DFT results

| crystal | space group | case | experiment | theory | remark | result |
|---|---|---|---|---|---|---|
| MoSe2 | - | isolated sheet, -1.2% in-plane uniaxial strain perpendicular to the shortest lattice vector | - | DFT (LDA) | - | strain-induced change in total energy 1.645 meV per atom; uniaxial stress (tension positive) -1.448 N/m |
| In2GaN3 | P-3m1 | +2.25% biaxial strain in the (10-10) plane, other dimensions held | - | GFN1-xTB (tight binding) | - | strain-induced change in total energy 10.74 meV per atom; direction-averaged in-plane stress σ_ip (positive for tension) 5.524 GPa |
| InGaNAs | I212121, no. 24 | - | - | PBE+D3(BJ) | - | bulk elastic modulus 86 GPa |
| Li2FeO3 | Cmc21 | - | - | DFT-PBEsol | - | mean atomic volume 10.6 Å3/atom |
| HfSiO4 | C2, no. 5 | - | - | DFT-PBE | doubtful | reciprocal of the direction-averaged inverse hole effective mass 2.139 m₀ |
| BiNb2Ge2Sb | P4mm, no. 99 | +1.6% (100) biaxial strain, out-of-plane dimension fixed | - | DFT-PBEsol | - | density of states within about 0.2 eV of the Fermi energy 0.309 states/eV per atom; strain-induced change in total energy 8.394 meV per atom; direction-averaged in-plane stress σ_ip (positive for tension) 4.356 GPa |
| beta-Co | - | - | a = 3.55 Å (β, fcc) | DFT-PBEsol | - | average nearest-neighbour interatomic distance 2.449 Å; lattice constant a 3.463 Å; mean distance between the cobalt site and the 12 closest atoms 2.449 Å |
| Nb3CrN4 | C2/m, no. 12 | - | - | MACE-MPA-0 (machine-learned potential) | not the ground state | mean atomic volume 10.5 Å3/atom |
| YTaO4 | P-4m2, no. 115 | - | YTaO4 (M fergusonite (monoclinic)): highest zone-centre phonon = 825 cm⁻¹ (Raman-active modes only, Raman spectroscopy) | SevenNet-0 (machine-learned potential) | without LO-TO splitting | highest-frequency Γ mode without LO–TO splitting 673 1/cm |
| ordered MoS1.5Se0.5 | P-3m1, no. 164 | (0001) in-plane biaxial strain of +1% | - | GFN1-xTB (tight binding) | doubtful: it relaxed to a cell whose proportions differ from the given one's by over 8% | CBM effective mass 0.86 m₀ |
| H2S | P42nm | - | H2S (P42): volume = 15.50 Å³/atom (diffraction) | r²SCAN+D3(BJ) | doubtful | mean atomic volume 14.2 Å3/atom |
| TiSnGe2O8 | Cmmm, no. 65 | - | - | SevenNet-0 (machine-learned potential) | - | formation energy from the elements -1.98 eV per atom |
| Cs2HgBiF6 | Fm-3m, no. 225 | P = 1 GPa | - | DFT-PBEsol | - | Fermi-level density of states 0.340 states/eV per atom |
| WPtS4 | - | isolated sheet | - | DFT-PBEsol | - | density of states within about 0.2 eV of the Fermi energy 0.459 states/eV per atom |
| InBr | - | sheet | - | DFT-PBEsol | - | CBM effective mass 0.28 m₀ |
| PbSnO3 | Amm2, no. 38 | -2% uniaxial deformation along [001] | - | MACE-MPA-0 (machine-learned potential) | - | strain-induced change in total energy 2.715 meV per atom; uniaxial stress (+ tensile, − compressive) -3.072 GPa |
| Fe | I4/mmm, no. 139 | - | Fe (fcc, Fm-3m): ordered moment = 0.7 μB (for Fe, metastable fcc phase) | DFT (r2SCAN) | - | density of states within about 0.4 eV of the Fermi energy 1.104 states/eV per atom; largest on-site spin moment 2.504 μB |
| Ga3Al2PAs4 | R3m, no. 160 | +1% uniaxial deformation along [0001] | - | GFN1-xTB (tight binding) | - | mean atomic volume 22.9 Å3/atom |
| PtPdSi | F-43m, no. 216 | +3% uniaxial deformation along [001] | - | PET-MAD-S 1.6 (machine-learned potential) | - | mean atomic volume 15.4 Å3/atom |
| NiPS3 | C2/m, no. 12 | - | a = 5.81 Å (on the paper's own axes) | rev-vdW-DF2 | - | lattice constant a 5.785 Å; b 10.02 Å; c 6.533 Å; theoretical density 3.407 g/cm^3; average nearest-neighbour interatomic distance 2.124 Å; angle between the a and c axes of the conventional cell 107.0 ° |
| CsO3Cl | Pnma | +2.4% biaxial strain in the (001) plane | - | DFT (r2SCAN) | doubtful | reciprocal of the direction-averaged inverse hole effective mass 5.229 m₀ |
| Pb2FeNbO6 | P4/mmm, no. 123 | - | PbFe0.5Nb0.5O3 (perovskite, Cm): band gap = 2.67 eV (ceramic) | r²SCAN+rVV10 | - | calculated energy gap 0.00 eV |
| ZrS | P4/nmm, no. 129 | (100) in-plane biaxial strain of -1% | - | LDA (VWN) | - | density of states within about 0.2 eV of the Fermi energy 0.629 states/eV per atom; mean magnitude of the group velocity on the Fermi surface 5.173 10⁵ m/s |
| RbLaTiO4 | I4mm, no. 107 | - | - | SevenNet-l3i5 (machine-learned potential) | - | formation energy from the elements -2.87 eV per atom |